- (111)-oriented pyrochlore bismuth stannate surface: r²SCAN (remark: may be polar) surface energy γ 1.3 J/m^2
- Ba3CoN3 (P63/m): r²SCAN ρ 5.34 g/cm³, ΔE vs. competing phases -12 meV atom⁻¹, cohesive energy E$_{c}$ 4.22 eV per atom, density of states at the Fermi level 0.15 per eV per atom
- (011)-oriented monoclinic Li$_{2}$Fe(SO$_{4}$)$_{2}$ surface (P2$_{1}$/c, monoclinic), on: cation: r²SCAN+U O adsorption energy at a metal or metalloid cation site 2.86 eV
- trigonal Mg$_{2}$CdTeSe$_{2}$ (P3m1, trigonal): r²SCAN+rVV10 formation energy per atom -1.1 eV per atom
- orthorhombic ZnBeO$_{2}$ (Pna2$_{1}$, orthorhombic): the study of doping limits (r²SCAN, against HSE06's band edges) E$_{pin}$(p-type) − E$_{VBM}$ 0.59 eV
- BaSm2Te4 (Pnma): r²SCAN+rVV10 formation energy per atom -1.9 eV per atom
- tetragonal La$_{2}$MnSb$_{4}$ (P-4m2, tetragonal): r²SCAN magnetization M 0.7 μ_B/atom
- monoclinic HgCd$_{2}$O$_{3}$ (C2/m, monoclinic): r²SCAN ρ 8.90 g/cm³, ΔE vs. competing phases 6 meV atom⁻¹, cohesive energy E$_{c}$ 2.84 eV per atom
- orthorhombic YOsB$_{4}$ (Pbam, orthorhombic): r²SCAN+rVV10 shear modulus 197 GPa, Young's modulus 467 GPa
- (10-1)-oriented monoclinic Y$_{5}$W$_{2}$O$_{12}$ surface (C2/m, monoclinic): r²SCAN+U surface energy γ 1.4 J/m^2
- monoclinic TiNbSbO$_{6}$ (P2$_{1}$/c, monoclinic): r²SCAN calculated band gap 2.6 eV
- orthorhombic niobium triselenide (Cmcm, orthorhombic): rev-vdW-DF2 volume per atom 21 Å^3/atom [experimental value: NbSe3 (P21/m): volume 21.30 Å³/atom (diffraction)]
- rhombohedral Ti$_{4}$C$_{3}$N (R-3m, rhombohedral), species: O2: r²SCAN energy released on O$_{2}$ uptake 8.27 eV per molecule, relative mass taken up as O$_{2}$ in the first step 2.6 %
- Rb2HgSe2 (Pbam): r²SCAN+rVV10 magnetization M 0.0 μ_B/atom
- orthorhombic zirconium pentatelluride (Cmcm, orthorhombic): vdW-DF3-opt2 magnetization M 0.0 μ_B/atom
- Cu2Au5In (P4/mmm): r²SCAN magnetization M 0.0 μ_B/atom